Computed values

compound  symmetry  system  experimental value  method  remark  result
Mo4 Ta1 W3  No. 47  +1.5% (100) biaxial strain  -  r²SCAN  -  density of states within about 0.2 eV of the Fermi level 0.506 states/eV per atom; mean in-plane stress, positive in tension 7.871 GPa
Al2 Nb2 Ti1  No. 127  same cell size and shape as TiMo2Al2  -  r²SCAN  -  density of states within about 0.2 eV of the Fermi level 0.688 states/eV per atom
Ge2 Se6 Sn1  No. 12  -  -  rVV10  -  density of states within about 0.2 eV of the Fermi level 0.483 states/eV per atom; shear modulus (Hill average) 12.79 GPa; Young's modulus (Hill average) 34.25 GPa; Poisson's ratio (Hill average) 0.339
Mo1 Re1 S6 Ti1  No. 8  under 4.5 GPa  -  HSE06+D3(BJ)  -  density of states within about 0.2 eV of the Fermi level 0.123 states/eV per atom
hcp Fe  P63/mmc  +1.5% biaxial strain in the (11-20) plane, other dimensions held  -  LDA  -  density of states within about 0.2 eV of the Fermi level 1.189 states/eV per atom; mean Fermi velocity 3.806 10⁵ m/s; energy relative to the unstrained cell 11.04 meV/atom; mean in-plane stress, positive in tension 11.94 GPa
Pd2 Ta5  No. 139  -  -  r2SCAN+rVV10  -  density of states within about 0.2 eV of the Fermi level 0.788 states/eV per atom
Ni2Ag2SnSb  P4mm  on the lattice of Ag2Au2SnSb  -  LDA  -  density of states within about 0.2 eV of the Fermi level 0.624 states/eV per atom
Ag2 Ca1 Ga4 Y1  No. 38  -  -  r2SCAN+SOC  -  density of states within about 0.2 eV of the Fermi level 0.289 states/eV per atom
Fe4 Mg1 Ti1  No. 216  -  -  GGA-PBEsol  doubtful  density of states within about 0.2 eV of the Fermi level 0.723 states/eV per atom; spin polarisation near the Fermi level 22.93 %; shear modulus (Hill average) 94.28 GPa; Young's modulus (Hill average) 237.7 GPa; elastic constant C11 268.9 GPa; elastic constant C12 113.4 GPa
P2 W1  No. 12  +1.5% (100) biaxial strain  -  GGA-PBEsol  -  density of states within about 0.2 eV of the Fermi level 0.279 states/eV per atom; energy relative to the unstrained cell 7.886 meV/atom; mean in-plane stress, positive in tension 5.755 GPa
La1 Ni2 P2  No. 139  +1% (001) biaxial strain  -  HSEsol+SOC  -  density of states within about 0.2 eV of the Fermi level 0.284 states/eV per atom
Ga1 O1 Sc3  No. 221  same cell size and shape as Sc3AlO  -  LAK  -  density of states within about 0.2 eV of the Fermi level 0.663 states/eV per atom
Al2 S1 Se3 Sn2  No. 42  uniaxial strain ε = -1.5% along [010]  -  LDA  -  density of states within about 0.2 eV of the Fermi level 0.247 states/eV per atom; energy relative to the unstrained cell 0.641 meV/atom; uniaxial stress, positive in tension -0.613 GPa
B2 Fe1  No. 191  -  -  OFR2  -  density of states within about 0.2 eV of the Fermi level 0.767 states/eV per atom; mean Fermi velocity 2.822 10⁵ m/s; spin polarisation near the Fermi level -58.89 %; largest spin moment on one atom 0.656 μB
Ru7 Ta1  No. 187  -  -  r2SCAN+D3(BJ)  -  density of states within about 0.2 eV of the Fermi level 0.826 states/eV per atom
rock-salt TaC  Fm-3m  +1.5% shear strain between [001] and [110]  unstrained TaC (Fm-3m): plasma energy 7.9 eV (fit to optical phase data)  LDA  -  density of states within about 0.2 eV of the Fermi level 0.309 states/eV per atom; mean Fermi velocity 9.516 10⁵ m/s; Drude plasma energy (mean over directions) 8.333 eV; resistivity times mean free path, ρλ (mean over directions) 6.880 10⁻¹⁶ Ω m²; energy relative to the unstrained cell 1.509 meV/atom; shear stress 3.001 GPa
As1 Ge2 P1 Ru4 Sr2  No. 38  -2% (100) biaxial strain  -  rev-vdW-DF2  -  density of states within about 0.2 eV of the Fermi level 0.447 states/eV per atom
Ba2 Sr1 Zn1  No. 123  -  -  optB88-vdW  -  density of states within about 0.2 eV of the Fermi level 1.010 states/eV per atom; mean Fermi velocity 3.263 10⁵ m/s; Drude plasma energy (mean over directions) 2.954 eV; Drude plasma energy (in the basal plane) 2.954 eV; Drude plasma energy (along c) 2.953 eV; resistivity times mean free path, ρλ (mean over directions) 22.70 10⁻¹⁶ Ω m²
Cu2Al7  P-31m  on the lattice of Ag2Al7  -  AM05  doubtful  density of states within about 0.2 eV of the Fermi level 0.365 states/eV per atom
Ag5 Hf1  No. 123  -  -  LDA (VWN)  -  density of states within about 0.2 eV of the Fermi level 0.523 states/eV per atom
Fe1 In2 Mn1  No. 225  -  -  r²SCAN  -  density of states within about 0.2 eV of the Fermi level 0.495 states/eV per atom; mean Fermi velocity 5.557 10⁵ m/s; spin polarisation near the Fermi level -52.94 %; largest spin moment on one atom 3.855 μB
Pt2 S1 Se5 Ta1  No. 156  -0.8% (0001) biaxial strain  -  LDA  -  density of states within about 0.2 eV of the Fermi level 0.266 states/eV per atom
Au1 Ni4  No. 166  -  -  GGA-PBEsol  -  density of states within about 0.2 eV of the Fermi level 1.537 states/eV per atom; spin polarisation near the Fermi level -76.00 %; largest spin moment on one atom 0.685 μB
Ag1 Au3 Zn4  No. 166  under 5 GPa  -  AM05  -  density of states within about 0.2 eV of the Fermi level 0.230 states/eV per atom